Computed values

Q: What does DFT (PBEsol) give for orthorhombic BaMg2O3 (space group Immm, #71)?
A: The lattice constant a is 3.569 Å, the lattice constant b is 4.181 Å, the lattice constant c is 10.60 Å, the density is 4.910 g/cm³ and the mean distance to the nearest neighbour is 2.153 Å.

Q: What does DFT (r2SCAN) give for orthorhombic CdZn2S2Se (space group Imm2, #44)?
A: The lattice constant a is 3.948 Å, the lattice constant b is 12.03 Å, the lattice constant c is 5.641 Å, the density is 4.789 g/cm³ and the mean distance to the nearest neighbour is 2.388 Å.

Task: estimate the DFT (r2SCAN) result for chalcopyrite MgSiP2 (+1% uniaxial strain parallel to [110]).
Answer: lattice constant a 5.752 Å, lattice constant c 10.11 Å, density 2.270 g/cm³, mean distance to the nearest neighbour 2.326 Å, shortest distance from Mg to its first shell of neighbours 2.548 Å and longest distance from Mg to its first shell of neighbours 2.555 Å
When unstrained MgSiP2 (chalcopyrite, I-42d) is measured, a = 5.718 Å (298 K) and the density is 2.3 g/cm³ (298 K, X-ray).

Task: estimate the DFT (r2SCAN) result for cubic Nb3Rh (space group Fm-3m, #225).
Answer: lattice constant a 6.443 Å, density 9.478 g/cm³ and mean distance to the nearest neighbour 2.790 Å

Q: What does DFT (r2SCAN) give for ZnHgTe2 (space group P3m1) (-1.5% biaxial strain in the (11-20) plane)?
A: The lattice constant a is 4.434 Å, the lattice constant c is 14.58 Å, the density is 6.873 g/cm³, the mean distance to the nearest neighbour is 2.698 Å, the shortest distance from Hg to its first shell of neighbours is 2.788 Å and the longest distance from Hg to its first shell of neighbours is 2.801 Å.

Task: estimate the hybrid DFT (HSE06) result for monoclinic Ag2ZnSiO4 (space group Pc, #7) (+3% isotropic strain within the (001) plane).
Answer: lattice constant a 5.630 Å, lattice constant b 5.705 Å, lattice constant c 8.703 Å, density 5.733 g/cm³, mean distance to the nearest neighbour 1.859 Å and shortest distance from O to its first shell of neighbours 1.636 Å
Measurements on Ag2ZnSiO4 (Pc) find a = 5.42 Å (powder X-ray diffraction, on the paper's own axes).

Q: What does r2SCAN+rVV10 give for 2H-MoTe2 (space group P63/mmc) (-2% biaxial strain in the (0001) plane)?
A: The lattice constant a is 3.475 Å, the lattice constant c is 14.36 Å, the density is 7.765 g/cm³, the mean distance to the nearest neighbour is 2.711 Å, the shortest distance from Mo to its first shell of neighbours is 2.711 Å and the longest distance from Mo to its first shell of neighbours is 2.711 Å.
Experimentally, unstrained MoTe2 (2H, P63/mmc) has a = 3.519, c = 13.964 Å (slightly Te-deficient, MoTe2-x with x 0.01 to 0.1). Experimentally, unstrained MoTe2 (P63/mmc) has a density of 7.7 g/cm³.

Q: What does HSE06+D3 give for rhombohedral C5N4 (space group R3c, #161) (at 0.5 gigapascals)?
A: The lattice constant a is 8.798 Å, the lattice constant c is 11.43 Å, the density is 1.510 g/cm³, the mean distance to the nearest neighbour is 1.184 Å, the shortest distance from C to its first shell of neighbours is 1.147 Å and the longest distance from C to its first shell of neighbours is 1.477 Å.
When C5N4 (R3c) at ambient pressure is measured, a = 9.062, c = 11.625 Å.